DFT results

rVV10 predicts that NbW2MoTe8 in P-6m2 has a mean density of states in a window of roughly ±0.4 eV centred on EF of 0.288 states/eV per atom.
DFT-r2SCAN predicts that monoclinic V2Mn2InO10 in C2/m has a net magnetic moment μ of 0.47 μB/atom.
MACE-MPA-0 (machine-learned potential) predicts that orthorhombic Mo3Ge2Si4 in Fmm2 has an E_form of -0.37 eV per atom.
PBE+U gives tetragonal LiSbMn2O6 in P4mm an atomic volume of 11.7 Å³/atom.
PET-OMat-S (machine-learned potential) gives K3TeF in Pm-3m (+1.2% biaxial strain in the (001) plane) an atomic volume of 30.8 Å³/atom.
PBE+D3(BJ) gives 4H-tin disulfide an atomic volume of 22.5 Å³/atom.
DFT-PBEsol predicts that rhombohedral ordered InTe0.5S0.5 in R-3m has an a of 4.174 Å, a unit cell dimension c of 20.18 Å, a density of 6.370 g cm⁻³ and a mean nearest-neighbor separation of 2.890 Å.
DFT-PBE gives orthorhombic OsRuB4 in Pmm2 (+2% biaxial strain in (001), no Poisson relaxation) a mean density of states in a window of roughly ±0.2 eV centred on EF of 0.215 states/eV per atom.
r2SCAN+D3(BJ) predicts that ZrS3 in P21/m (remark: doubtful) has a unit cell dimension c of 8.982 Å. In the lab, it shows a = 5.111, b = 3.618, c = 8.973 Å (powder XRD at room temperature, on the paper's own axes).
DFT (LDA) predicts that hexagonal Ti3Co3Ge2Si in P-62m ((0001) biaxial strain, ε = +1%) has a net magnetic moment μ of 0.11 μB/atom.
PET-OMat-S (machine-learned potential) gives monoclinic CdCu3O4 in Pm (at 10 gigapascals) an atomic volume of 11.3 Å³/atom.
optB88-vdW gives monoclinic ordered WNbS1.5Se2.5 in Pm (remark: doubtful) a mean density of states in a window of roughly ±0.4 eV centred on EF of 0.480 states/eV per atom.
DFT-PBE gives monoclinic silica in Cc (+1% [010] uniaxial strain) an atomic volume of 16.0 Å³/atom. Experiment gives unstrained SiO2 (Cc) a volume of 14.74 Å³/atom (diffraction).
DFT-PBE gives elpasolite (dipotassium sodium hexafluoroaluminate) ((111) biaxial strain, ε = +2%) a CBM effective mass of 0.54 m_0.
Stillinger-Weber (force field) gives 4H-ZnS in P63mc (started as P63mc (form 1)) an atomic volume of 19.7 Å³/atom. In experiments on it, the volume is 19.81 Å³/atom (4-layer polytype, diffraction).
DFT-PBE gives geversite (platinum diantimonide) an atomic volume of 23.4 Å³/atom. As measured, it has a volume of 22.28 Å³/atom (diffraction).